| Compound | Space group | System | Method | Remark | Result | expt. |
|---|---|---|---|---|---|---|
| NaLi₂MoF₆ | R3̄, No. 148 | -3% uniaxial strain parallel to [0001] | TASK | - | maximum local spin moment 2.709 Bohr magnetons | - |
| CuSiO₃ | Pmma, No. 51 | -0.5% isotropic strain within the (001) plane | rVV10 | not the ground state | maximum local spin moment 0.664 Bohr magnetons; elastic strain energy 0.309 meV/atom; mean biaxial stress (tension positive) -0.841 GPa | - |
| MnS | I4̄m2, No. 119 | - | vdW-DF-cx+U | - | maximum local spin moment 4.545 Bohr magnetons | MnS (α, Fm-3m): ordered moment 5 μB (for Mn, 4.2 K) |
| MnO₂ | Pnnm, No. 58 | at a pressure of 4.5 GPa | LDA | - | maximum local spin moment 2.811 Bohr magnetons | MnO2 (rutile, P42/mnm) at ambient pressure: ordered moment 2.34 μB (for Mn, neutron scattering) |
| CdNiC₂O₆ | R3̄, No. 148 | -2% isotropic strain within the (0001) plane | HSE06 | - | maximum local spin moment 1.769 Bohr magnetons; elastic strain energy 6.321 meV/atom; mean biaxial stress (tension positive) -4.962 GPa | - |
| GdCuO₂ | P6₃/mmc, No. 194 | -2% isotropic strain within the (0001) plane | DD-r2SCANH | - | maximum local spin moment 6.940 Bohr magnetons | - |
| AsCrF6 | R-3 | - | r2SCAN50 | - | maximum local spin moment 2.619 Bohr magnetons | - |
| Cs₂MnF₂Cl₄ | I4/mmm, No. 139 | - | rMS-RPBEl | - | maximum local spin moment 2.903 Bohr magnetons | - |
| MgMn3OTe3 | C2 | - | PBEsol+SOC | - | maximum local spin moment 3.998 Bohr magnetons; maximum absolute local orbital moment 0.040 Bohr magnetons | - |
| CrTiSi₃C₅ | P3m1, No. 156 | -0.5% isotropic strain within the (0001) plane | LDA | - | maximum local spin moment 1.770 Bohr magnetons; elastic strain energy 0.801 meV/atom; mean biaxial stress (tension positive) -2.299 GPa | - |
| RbNiSbF₆ | P3, No. 143 | - | optPBE-vdW | - | maximum local spin moment 1.668 Bohr magnetons | - |
| NiCN₂ | P6̄m2, No. 187 | at a pressure of 16 GPa | LDA+U | - | maximum local spin moment 1.452 Bohr magnetons | - |
| VTe₂ | P6̄m2, No. 187 | - | r2SCAN+rVV10 | - | maximum local spin moment 1.262 Bohr magnetons | - |
| NiWO₄ | P1̄, No. 2 | - | r2SCAN | not the ground state; doubtful: two programs disagree under PBEsol | maximum local spin moment 1.676 Bohr magnetons | NiWO4 (P2/c): ordered moment 2.25 μB (for Ni, by neutron diffraction, on a single crystal) |
| Cs₂SrMnI₂Br₄ | I4/mmm, No. 139 | - | vdW-DF-cx | - | maximum local spin moment 4.562 Bohr magnetons | - |
| Mn₄S₃Se | Cm, No. 8 | - | TASK | not the ground state | maximum local spin moment 4.577 Bohr magnetons | - |
| MnFe₂S₄ | C2/m, No. 12 | - | HSE12 | doubtful: the cells may be in different spin or electronic states, so their differences needn't come from the stated change | maximum local spin moment 2.280 Bohr magnetons | - |
| AgFeS₂ | I4̄, No. 82 | - | AM05 | - | maximum local spin moment 3.139 Bohr magnetons | - |
| Rb₄RuO₄ | C2/m, No. 12 | under +1.12% shear between [100] and [010] | r2SCAN+D3(BJ)-ATM | - | maximum local spin moment 1.125 Bohr magnetons; elastic strain energy 0.072 meV/atom; tangential stress 0.099 GPa | - |
| AcCuSeO6 | P312 | - | AM05+U | - | maximum local spin moment 0.882 Bohr magnetons | - |
| TiVSn₂O₈ | Immm, No. 71 | - | PBEsol+U | - | maximum local spin moment 1.017 Bohr magnetons | - |
| Eu₂FeH₆ | Fm3̄m, No. 225 | +1% (001) biaxial strain, out-of-plane dimension fixed | N12 | - | maximum local spin moment 6.665 Bohr magnetons; elastic strain energy 0.847 meV/atom; mean biaxial stress (tension positive) 1.495 GPa | - |
| Cs₃CuF₆ | P1̄, No. 2 | at a pressure of 2 GPa | r2SCAN | - | maximum local spin moment 1.226 Bohr magnetons | - |
| NiWF₆ | R3̄, No. 148 | - | MS-B86bl | - | maximum local spin moment 1.509 Bohr magnetons | - |